Simulation summary

Al3CaGe2La2Pt (Amm2, orthorhombic)
functional: r2SCAN
electronic density of states near the Fermi level (within about 0.2 eV): 0.424 states/eV per atom

Ba4AgAu3As2P2 (Imm2)
functional: HSE06
calculated band gap: 0.00 eV

AgNi2Ta (I4/mmm, tetragonal)
functional: HSE06
atomic volume: 13.6 A^3/atom

Mo3W (Immm, orthorhombic)
functional: PET-MAD-S 1.6 (machine-learned potential)
remark: without LO-TO splitting
highest optical phonon frequency at Γ: 225 cm^-1

Cd3Se4Zn (R3m, rhombohedral), at 2 GPa
functional: HSE06
softest optical mode frequency at q = 0 (negative if unstable): 28.08 cm^-1

Na6OTe2 (Fm-3m, cubic)
functional: PBEsol
softest optical mode frequency at q = 0 (negative if unstable): 28.68 cm^-1
signed birefringence (nε − nω): 0.000

BeMg3S2Se2 (R3m, rhombohedral)
functional: r2SCAN
low-frequency dielectric constant: 7.2

hcp Ru, +1.5% uniaxial strain along [11-20]
functional: PET-OMAD-S (machine-learned potential)
remark: without LO-TO splitting
highest optical phonon frequency at Γ: 258 cm^-1

HfCoNiSi3 (R3m), at 6 GPa
functional: PBEsol
remark: without LO-TO splitting
highest optical phonon frequency at Γ: 367 cm^-1

HfNbSe4 (P2/m, monoclinic)
functional: r2SCAN
electronic density of states near the Fermi level (within about 0.2 eV): 0.422 states/eV per atom

C2HgN2S2 (C2/m, monoclinic), at 1 GPa
functional: HSE06+D3
remark: without LO-TO splitting
highest optical phonon frequency at Γ: 2233 cm^-1
lab value: C2HgN2S2 (C2/m) at ambient pressure: highest zone-centre phonon 2112 cm⁻¹ (Raman spectroscopy)

MgSn2Y (P4/mmm, tetragonal)
functional: MACE-MPA-0 (machine-learned potential)
atomic volume: 24.6 A^3/atom